First-principles data

| crystal | symmetry | system | functional | result | expt. |
|---|---|---|---|---|---|
| monoclinic BaAg2Bi2 | P21/m | - | r2SCAN+rVV10 | interband ε_2 at 3 eV 15; interband ε_2 at 5 eV 6.3 | - |
| tetragonal TiVMoMn | P4mm | - | DFT (r2SCAN) | mean atoms-in-molecules (AIM) charge on Ti 1.05 e; mean atoms-in-molecules (AIM) charge on V 0.57 e; mean atoms-in-molecules (AIM) charge on Mo -0.99 e; mean atoms-in-molecules (AIM) charge on Mn -0.64 e | - |
| monoclinic La3Re2O10 | C2/m | - | DFT (r2SCAN) | average Bader volume per La atom 17.9 Å³; average Bader volume per Re atom 9.4 Å³; average Bader volume per O atom 12.8 Å³ | - |
| rhombohedral RaGa2Br6 | R3 | - | r2SCAN+rVV10 | convex hull distance ΔE_hull 35 meV/atom; cohesion energy 3.21 eV atom⁻¹; density 4.32 g/cc; ΔE_f with SOC -1.357 eV atom⁻¹ | - |
| tetragonal SrCu6Si2 | P4/mmm | - | DFT (r2SCAN) | CIELAB lightness L* 80; CIELAB a* (+ red, − green) 1; color parameter b* 4; chroma (C*_ab) 5 | - |
| HfNi6Ga | P4/mmm | - | DFT (r2SCAN) | Drude plasma energy ħΩ_p 2.89 eV; v_F,rms 2.59 ×10⁵ m/s; ρλ 19.8 ×10⁻¹⁶ Ω m²; lowest Drude plasma frequency 2.78 eV; maximum plasma energy ħω_p 2.94 eV; resistivity–mean free path product along the best axis 19.8 ×10⁻¹⁶ Ω m² | - |
| orthorhombic Y3Mg2RuIr2Zn | Amm2 | 193Ir Mössbauer spectrum | DFT (r2SCAN) | Ir IS vs. Ir metal 2.21 mm/s | - |
| monoclinic AuIrS4 | P2/m | - | hybrid DFT (HSE06) | computed smallest valence-to-conduction band separation at the same k-point 1.56 eV; computed E_g (with SOC) 1.17 eV; computed min. direct gap (incl. SOC) 1.59 eV | - |
| rhombohedral K5AtCl4 | R-3m | - | r2SCAN+rVV10 | ab-plane effective electron mass 0.42 m₀; electron mass parallel to the c-axis 0.40 m₀ | - |
| tetragonal CaLa2Au3 | P4/mmm | - | DFT (r2SCAN) | mean atoms-in-molecules (AIM) charge on Ca 1.40 e; mean atoms-in-molecules (AIM) charge on La 1.50 e; mean atoms-in-molecules (AIM) charge on Au -1.47 e | - |
| triclinic C7H8O2S | P-1 | - | r2SCAN+rVV10 | electron m* at 3° relative to [110] 1.8 m₀; electron m* at 16° relative to [1−10] 4.6 m₀; electron effective mass at 16° from c* 8.8 m₀ | - |
| alpha-Ga2O3 | - | - | r2SCAN shifted to the HSE06 gap | long-wavelength refractive index 1.92; optical dielectric constant 3.68; index of refraction at 589 nm 1.94; optical anisotropy Δn in the long-wavelength limit 0.027; birefringence at a wavelength of 589 nm 0.028; Abbe number 49 | electronic permittivity = 3.69 (α, corundum); Ga2O3 (R-3c): refractive index = 2.01 (film, 269 nm, at 633 nm, spectroscopic ellipsometry) |